Computed values

We ran r2SCAN on CaCu2H5 [Cmmm] and found that its formation energy is -0.18 eV per atom.
When NbPdPt [Imm2] is calculated with r2SCAN, the volume is 15.7 Å³ per atom.
We ran vdW-DF-cx on LiAuS [Cmme] and found that its calculated density is 6.95 g/cm^3.
When dirhodium trioxide(III) is calculated with HSE06, the calculated energy gap is 2.40 eV. Experimentally, it has a band gap of 1.2 eV (III).
When AlBGeO4 [Pnma] (compare: mixture) is calculated with RPBE against the same mixture, the ΔE_RPBE vs. competing-phase mixture is -12 meV atom⁻¹.
When ISi [P63/mmc] is calculated with HSE06 with spin-orbit coupling, the E_g,dir − E_g (HSE06+SOC) is 0.00 eV and the HSE06 band gap reduction due to spin-orbit coupling is 0.31 eV.
When 2H-LiS2Ta [P63/mmc] is calculated with r2SCAN, the max(⟨m_e*⟩, ⟨m_h*⟩) is 0.57 m0.
When CaNi2PSi [I4mm] is calculated with r2SCAN, the smallest principal value of the phonon-limited resistivity tensor at 300 K is 18.48 μΩ-cm, the electrical resistivity anisotropy ratio (max/min) is 1.54, the r2SCAN electron-phonon resistivity at 77 K in the Ziman approximation is 3.02 μΩ-cm, the temperature coefficient of the phonon-limited resistivity at 300 K in r2SCAN is 0.385 % per K, the electron transport lifetime τ_tr at 300 K (Drude model, r2SCAN) is 10.5 fs and the unscreened plasma frequency ω_p from the r²SCAN functional is 4.39 eV.
We ran r2SCAN on Ti5Ru7Sb3 [R3m] (remark: the magnetic order is undecided) and found that its magnetic moment per atom is 0.04 Bohr magnetons per atom.
We ran HSE06 on cesium trifluorostannate [R3m] and found that its calculated energy gap is 3.95 eV.
We ran phonons alone in r²SCAN, at 300 K on AsCaHNi [P3m1] and found that its r2SCAN electron mean free path at 300 K is 7.9 nm.
We ran HSE06 on bismuth(III) oxybromide [Pnma] and found that its calculated smallest direct gap is 3.82 eV. Measurements on BiOBr (P4/nmm) find a smallest direct gap of 3.0 eV (293 K, optical absorption).
When barium titanium trisulfide [Cmc21] is calculated with r2SCAN, the volume is 23.4 Å³ per atom. Measurements on BaTiS3 (P63/mmc) find a volume of 22.92 Å³/atom (diffraction).
When NaRhS2 [R3m] is calculated with r2SCAN, the magnetic moment per atom is 0.00 Bohr magnetons per atom.
We ran r²SCAN+rVV10 on BaBiPbSb [Pmmm] and found that its planar-surface α_s is 26 %, its Q_LSP (−ε′/ε″) at 532 nm is 1.14, its reflectance (532 nm) is 72 %, its light transmittance τ_v of a layer of thickness 10 nm under daylight illumination is 26 % and its absolute reflectance anisotropy between polarizations at 532 nm is 5 points.
When BrO5ScZr2 [P21/m] is calculated with HSE06+D3, the calculated smallest direct gap is 3.94 eV and the calculated density is 5.19 g/cm^3.